DFT results

Nb3NiMo4 [P4/mmm, No. 123] was studied in HSE, where its volume equals 15.6 Å³/atom.
IrCuAl4 [P4/mcc, No. 124] was studied in vdW-DF-cx, where its volume equals 15.7 Å³/atom.
Within GGA-PBEsol, MnIn [P6/mmm, No. 191] is found to have a volume of 18.9 Å³/atom.
Within EAM (force field), TiAgAl [P6_3/mmc, No. 194] (remark: doubtful: it relaxed to a cell whose proportions differ from the given one's by over 8%) is found to have a volume of 18.0 Å³/atom.
RbNa2As [Fm-3m, No. 225] was studied in r²SCANh, where its volume equals 26.0 Å³/atom.
Within GGA-PBEsol, Ga5AlP4Sb2 [Pmm2] (+1.5% biaxial strain in the (001) plane) is found to have a volume of 23.1 Å³/atom.
TaNb2Sb3 [Imm2] was studied in MACE-MPA-0 (machine-learned potential), where its volume equals 21.5 Å³/atom.
Mg3Zn2Sn [P4/mmm, No. 123] was studied in GGA-PBEsol, where its volume equals 19.3 Å³/atom.
Within r²SCAN, BaMgGa3 [I-4m2] is found to have a volume of 23.7 Å³/atom.
Within SevenNet-l3i5 (machine-learned potential), SrMgInAl2 [Imm2] is found to have a volume of 25.1 Å³/atom.
CaPdAg4 [F-43m, No. 216] (+1% biaxial strain in the (111) plane) was studied in HSE, where its volume equals 19.9 Å³/atom.
Within mBEEF, LaTi2Rh2 [Fmmm, No. 69] is found to have a volume of 19.6 Å³/atom.
Within GGA-PBEsol, CsNaIn2Br4 [P2/m, No. 10] is found to have a volume of 36.0 Å³/atom.
Within HSE, Ag2CdGeTe4 [I-4, No. 82] is found to have a volume of 32.5 Å³/atom.
Within Stillinger-Weber (force field), CdHgTe2 [P-4m2, No. 115] is found to have a volume of 33.8 Å³/atom.
Within r²SCAN, chalcopyrite AgGaSe2 [I-42d, No. 122] is found to have a volume of 24.9 Å³/atom. Experimentally, it has a volume of 24.42 Å³/atom (diffraction).